Calculated properties

Task: estimate the DFT (PBEsol) result for K2SrSnTe4 (I-42m, No. 121) (under uniaxial strain of -1.5% in the [100] direction).
Answer: average volume per atom 34.6 A^3/atom

Q: What does MACE-MPA-0 (machine-learned potential) give for Ru2C (Pnnm, No. 58) (remark: doubtful: it relaxed to a cell whose proportions differ from the given one's by over 8%)?
A: The average volume per atom is 11.5 A^3/atom.

Q: What does DFT-LDA give for KClF6 (R-3) (+1.5% uniaxial strain along [11-20])?
A: The average volume per atom is 12.7 A^3/atom.

Task: estimate the DFT (r2SCAN) result for CaSrSb (I4/mmm, No. 139).
Answer: average volume per atom 34.7 A^3/atom

Task: estimate the r2SCAN+rVV10 result for ordered Ti0.5Zr0.5Se1.5Te0.5 (P3m1, No. 156).
Answer: average volume per atom 25.0 A^3/atom

Task: estimate the DFT (PBEsol) result for HfTiSi (I4/mmm, No. 139).
Answer: average volume per atom 16.7 A^3/atom

Q: What does PET-OMat-S (machine-learned potential) give for half-Heusler TiPtGe?
A: The average volume per atom is 17.9 A^3/atom.

Q: What does vdW-DF-cx give for ordered Mg0.5Hg0.5SnP2 (I-4, No. 82) (under uniaxial strain of +0.8% in the [001] direction)?
A: The average volume per atom is 25.5 A^3/atom.

Task: estimate the HSE12s result for GePbSi2C3Sn (Cm).
Answer: average volume per atom 15.6 A^3/atom

Q: What does optB88-vdW give for LuAg2Al (Fm-3m, No. 225)?
A: The average volume per atom is 19.1 A^3/atom.

Task: estimate the PBEsol+D3(BJ)-ATM+SOC result for ordered GaP0.5As0.25Sb0.25 (Pmm2, No. 25).
Answer: average volume per atom 22.1 A^3/atom

Q: What does MACE-MPA-0 (machine-learned potential) give for CaPd2As2 (I4/mmm, No. 139)?
A: The average volume per atom is 19.4 A^3/atom.

Task: estimate the PBE0+SOC result for ordered Ga0.5Al0.5BSb2 (Pmm2, No. 25) (+3% isotropic strain within the (001) plane).
Answer: average volume per atom 24.0 A^3/atom

Task: estimate the hybrid DFT (HSE06) result for Cu3Au-type VPt3 (under uniaxial strain of -1.5% in the [001] direction).
Answer: average volume per atom 14.8 A^3/atom
In experiments on unstrained VPt3 (Pm-3m), the volume is 14.49 Å³/atom (diffraction).

Task: estimate the DFT (PBEsol) result for BeHF (I2_12_12_1, No. 24) (-3% isotropic strain within the (100) plane).
Answer: average volume per atom 9.9 A^3/atom

Q: What does rVV10 give for 1T-HfS2 (P-3m1)?
A: The average volume per atom is 22.7 A^3/atom.

Task: estimate the r2SCAN+D3(BJ)-ATM result for HfSnO4 (I4_1/amd, No. 141).
Answer: average volume per atom 12.9 A^3/atom

Q: What does DFT (r2SCAN) give for Mg2BiAsO6 (Cmcm, No. 63)?
A: The average volume per atom is 13.1 A^3/atom.

Q: What does EAM (force field) give for CoAl2 (Fm-3m, No. 225)?
A: The average volume per atom is 14.9 A^3/atom.

Q: What does DFT (PBEsol) give for ZrCu2Zn (Fm-3m, No. 225)?
A: The average volume per atom is 14.3 A^3/atom.
When ZrCu2Zn (Fm-3m) is measured, the volume is 14.75 Å³/atom (diffraction).

Task: estimate the DFT (PBEsol) result for LaRuRhP2 (I-4m2, No. 119).
Answer: average volume per atom 17.2 A^3/atom

Q: What does DFT (r2SCAN) give for L12 Pt3Ga (Pm-3m)?
A: The average volume per atom is 14.9 A^3/atom.
In experiments on Pt3Ga (P4/mbm), the volume is 14.76 Å³/atom (diffraction).

Q: What does PET-MAD-S 1.6 (machine-learned potential) give for PtSnS (Pca21)?
A: The average volume per atom is 19.5 A^3/atom.

Task: estimate the SOGGA result for CsNdS2 (P6_3/mmc, No. 194) (at 1 GPa).
Answer: average volume per atom 28.5 A^3/atom

Task: estimate the PET-MAD-S 1.6 (machine-learned potential) result for FeRu3Ga12 (Amm2).
Answer: average volume per atom 17.1 A^3/atom

Task: estimate the PBEsol+D3(BJ) result for NaH2N (P-42_1m, No. 113) (-1% isotropic strain within the (001) plane).
Answer: average volume per atom 8.6 A^3/atom
In the lab, unstrained NaH2N (Fddd) shows a volume of 11.79 Å³/atom (diffraction).

Q: What does DFT (PBEsol) give for CuAgCdGeTe4 (I-4, No. 82)?
A: The average volume per atom is 29.5 A^3/atom.

Q: What does rVV10 give for TiSe2Br2 (C2/m, No. 12)?
A: The average volume per atom is 25.8 A^3/atom.

Q: What does DFT (PBEsol) give for Bi3SbO2Se4 (Cm, No. 8)?
A: The average volume per atom is 23.9 A^3/atom.

Q: What does DFT (r2SCAN) give for Nb2Pd (I4/mcm, No. 140)?
A: The average volume per atom is 17.4 A^3/atom.

Task: estimate the DFT (PBEsol) result for GdSc5TeO12 (P1, No. 1).
Answer: average volume per atom 11.7 A^3/atom

Task: estimate the DFT (r2SCAN) result for LaNb2Ru3 (P4/mmm, No. 123).
Answer: average volume per atom 18.0 A^3/atom